First-principles data

When Zn₇S₂Te₅ in R3m, #160 is calculated with r2SCAN+rVV10, the volume is 26 Å³ per atom.
When copper aluminium diselenide in P4₂/m, #84 is calculated with DFT-PBEsol, the volume is 25 Å³ per atom. Measurements on CuAlSe2 (I-42d) find a volume of 21.54 Å³/atom (diffraction).
We ran DFT-PBEsol on ordered Mg₀.₂₅Hg₀.₂₅Zn₀.₅Te in P4̄m2, #115 and found that its volume is 31 Å³ per atom.
We ran DFT-PBEsol on Hf2Cu3Ga in R-3m and found that its volume is 15 Å³ per atom.
When Rh₃Ru₃MoTa in P6̄m2, #187 is calculated with r2SCAN+D3(BJ), the volume is 14 Å³ per atom.
We ran hybrid DFT (HSE06) on GaNi₂Hf in Immm, #71 and found that its volume is 14 Å³ per atom. In experiments on GaNi2Hf (Fm-3m), the volume is 13.81 Å³/atom (diffraction).
When In₂STeSe in Cc, #9 is calculated with r2SCAN-L, the volume is 32 Å³ per atom.
When GaPtSi in F4̄3m, #216 is calculated with SG4, the volume is 16 Å³ per atom.
When ordered In₀.₅GaAl₀.₅NAs in Pm, #6 (under 6 GPa pressure) is calculated with PET-OMat-S (machine-learned potential), the volume is 17 Å³ per atom.
We ran DFT-PBEsol on CoFe₂Ge in P4/mmm, #123 ((100) biaxial strain, ε = +1%) and found that its volume is 11 Å³ per atom.
When Cd₃Nb in Pm3̄m, #221 is calculated with mBEEF, the volume is 19 Å³ per atom. As measured, Cd3Nb (Pm-3m) has a volume of 18.72 Å³/atom (diffraction).
When NaHTe in P2₁/m, #11 is calculated with r2SCAN+D3(BJ), the volume is 23 Å³ per atom.
We ran r2SCAN+D3(BJ)-ATM on Na3HgF6 in R3 (at 16 GPa) and found that its volume is 11 Å³ per atom.
When ZrHfGeP in R3m, #160 is calculated with PET-OMat-S (machine-learned potential), the volume is 19 Å³ per atom.
When Cd₂Mg₂KP₃ in R3̄m, #166 is calculated with DFT-PBEsol, the volume is 23 Å³ per atom.
When SnGe4Si in P3m1 is calculated with DFT-PBEsol, the volume is 24 Å³ per atom.
When PbSnGe₂Te₆ in P312, #149 ((0001) biaxial strain, ε = +1%) is calculated with rVV10, the volume is 34 Å³ per atom.
When BaSnF6 in R-3m is calculated with r2SCAN+SOC, the volume is 15 Å³ per atom.
When SnIrSr₂N₂ in Pmmm, #47 is calculated with MACE-MPA-0 (machine-learned potential), the volume is 20 Å³ per atom.
We ran DFT-PBEsol on BiVNbTi in I4/mmm, #139 and found that its volume is 18 Å³ per atom.
When AlNi₂Mg in P4/mmm, #123 is calculated with hybrid DFT (HSE06), the volume is 13 Å³ per atom.
When PbZnBeSiAs₄ in I4̄, #82 is calculated with MACE-MPA-0 (machine-learned potential), the volume is 23 Å³ per atom.
When LiRuO₃ in Pmmm, #47 is calculated with MACE-MPA-0 (machine-learned potential), the volume is 12 Å³ per atom.
When chalcopyrite magnesium silicon arsenide (under 2 GPa pressure) is calculated with DFT (r2SCAN), the volume is 23 Å³ per atom.